Calculated properties

| compound | space group | case | experiment | method | remark | result |
|---|---|---|---|---|---|---|
| MnNi5 | Cmmm, #65 | - | - | DFT-LDA | - | net spin moment 0.94 μB per atom |
| Li2SiGe3As6 | P1, #1 | - | - | GGA-PBEsol | - | longitudinal wave speed cL in a polycrystal 4.229 km s⁻¹; transverse acoustic velocity vT in polycrystalline form 2.261 km s⁻¹; Debye temperature derived from elastic moduli 266.6 K |
| Y2C (diyttrium carbide) | Fd-3m, #227 | (001) surface plane, 12.8 Å slab | Y2C (R-3m): work function 2.9 eV (polycrystal, photoelectron spectroscopy) | GGA-PBEsol | - | workfunction 2.90 eV |
| Mg2Pd3Cu3 | Pmmm, #47 | point defect Mg_{Cu}⁰ (next to 4 Cu, 4 Mg and 4 Pd), simulation box of 32 atoms | - | BEEF-vdW | - | electronic density of states near the Fermi level (within about 0.4 eV) 0.235 states/eV per atom |
| W3Mo2S6Se4 | Cm, #8 | 2D sheet, layer count 1 | - | HSE06+D3(BJ) | - | calculated smallest valence-to-conduction band gap at the same k-point 2.122 eV |
| Zr2BiO2 | I4/mmm, #139 | (101) surface plane, 10.6 Å slab | - | GGA-PBEsol | - | surface energy σ 1.33 J m-2 |
| Pb2CdO2I2 | C2/m | sheet, 2 layers | - | HISS | - | average electron effective mass 0.33 m₀ |
| Hf3Ti4N7 | R3m, #160 | - | - | HSE | - | ΔEf -1.77 eV/atom |
| TaMo10 | C2/m, #12 | - | - | EAM (force field) | - | volume per atom 15.8 Å³ per atom |
| Pd3AgCu2 | P-3m1, #164 | (10-10) surface plane, 9.4 Å slab | - | r2SCAN+SOC | - | electronic density of states near the Fermi level (within about 0.2 eV) 0.533 states/eV per atom |
| ScTl2SbTe4 | P2/m, #10 | point defect Hg_{Tl} (site 1 of 2), substituted fraction x = 1/8 | - | r2SCAN+rVV10 | - | substitution energy 0.79 eV |
| Mn3Ni2 | P4/mmm, #123 | (110) surface plane, 7.8 Å slab | - | GGA-PBEsol | doubtful | net spin moment 1.78 μB per atom |
| Sc2GaSn3 | I4_1/amd, #141 | (001) surface plane, 22.6 Å slab | - | r2SCAN+D3(BJ) | - | workfunction 4.07 eV |
| Al4P2AsSb | P3m1, #156 | (11-20) surface plane, 4.0 Å slab | - | GGA-PBEsol | - | ionization potential (IP) 5.65 eV |
| Mg2C3 (magnesium sesquicarbide) | C2/m, #12 | (010) surface plane, 9.3 Å slab | - | N12 | - | EA 2.21 eV |
| ScNi4Au | F-43m, #216 | - | - | r²SCAN | - | calculated band-gap energy 0.00 eV |
| Mn5Rh | P-62m, #189 | (10-10) surface plane, 15.1 Å slab | - | r²SCAN | - | workfunction 4.37 eV |
| ReOCl4 | I4, #79 | - | - | r2SCAN+rVV10 | - | largest single-site spin moment (m_max) 0.384 μ_B |
| Ag3MnP2O8 | P-1 | - | - | AK13 | - | largest single-site spin moment (m_max) 3.849 μ_B |
| TiAu2 | I4/mmm | - | - | PBEsol+DMFT | - | maximum long-time d-shell magnetic moment in the paramagnetic phase 0.416 μ_B; maximum equal-time d-shell moment 1.686 μ_B |
| PtNi2 | C2/m, #12 | - | - | GGA-PBEsol | - | a-axis length 8.074 angstrom; b 3.666 angstrom; c 5.138 angstrom; theoretical density 14.32 g/cm³; average nearest-neighbor distance 2.531 angstrom; lattice parameter β (conventional cell) 107.7 ° |
| Cs3RbAu2Sb2 | Pm, #6 | - | - | GGA-PBEsol | - | a-axis length 6.653 angstrom; b 7.029 angstrom; c 7.198 angstrom |
| BaIr | R-3m, #166 | - | - | GGA-PBEsol | doubtful | electronic density of states near the Fermi level (within about 0.2 eV) 1.190 states/eV per atom |
| Co2Se3 | - | (0001) film, about 10 Å thick, with Mn for the outermost Co | - | r²SCAN | - | spin polarization near the Fermi level 66.78 % |